Calculated properties

Q: What does HSE give for tetragonal SrC2 [I4/mmm] (-1.2% biaxial strain in the (110) plane)?
A: The calculated direct gap Eg,dir is 3.776 eV, the strain energy per atom is 2.780 meV atom⁻¹ and the mean in-plane normal stress in the tension-positive convention is -1.940 GPa.

Task: estimate the HISS result for K2SnZn2Te4 [C2/m, monoclinic].
Answer: calculated direct gap Eg,dir 1.518 eV and harmonic mean of the directional hole effective masses 0.533 m_e

Q: What does vdW-DF3-opt2 give for CsAuCaTe2 [Cmme, orthorhombic]?
A: The calculated direct gap Eg,dir is 1.680 eV.

Task: estimate the GGA-PBEsol result for BaCaPBr [R3m, rhombohedral].
Answer: calculated direct gap Eg,dir 1.376 eV

Q: What does DD-RSH-CAM give for KSr2O6I [R-3, rhombohedral] (+1.5% isotropic strain within the (11-20) plane) (remark: doubtful: the cells may differ in a second way, such as a distortion that only some of them made, so their differences needn't come from the stated change)?
A: The calculated direct gap Eg,dir is 7.370 eV.

Task: estimate the B1WC result for Ga7AlS8 [P3m1].
Answer: calculated direct gap Eg,dir 2.721 eV

Task: estimate the HSE result for BeCd4S2Se3 [Imm2, orthorhombic].
Answer: calculated direct gap Eg,dir 1.874 eV

Task: estimate the HSE result for BiMoN3 [Pmc2_1, orthorhombic] (with the lattice vectors of YMoN3).
Answer: calculated direct gap Eg,dir 1.483 eV

As measured, Se (P3221) has a smallest direct gap of 1.95 eV (at an unstated temperature).
Task: estimate the rVV10 result for Se [Cmcm, orthorhombic].
Answer: calculated direct gap Eg,dir 0.567 eV

Task: estimate the HSE result for M-type LuTaO4 [C2/c, monoclinic] (uniaxial [001] strain of -0.5%).
Answer: calculated direct gap Eg,dir 5.893 eV

Experimentally, unstrained WO3 (P21/c) has a smallest direct gap of 3.5 eV (direct optical gap, photoelectrochemical).
Q: What does optB88-vdW give for tetragonal WO3 [P4/nmm, tetragonal] ([001], [110] shear strain component = +1.5%)?
A: The calculated direct gap Eg,dir is 0.571 eV.

Task: estimate the HSE result for Mg2Sn4Te2SSe3 [Cm, monoclinic] (remark: doubtful: the k-points may have missed a band edge, or a crossing of bands).
Answer: calculated direct gap Eg,dir 0.217 eV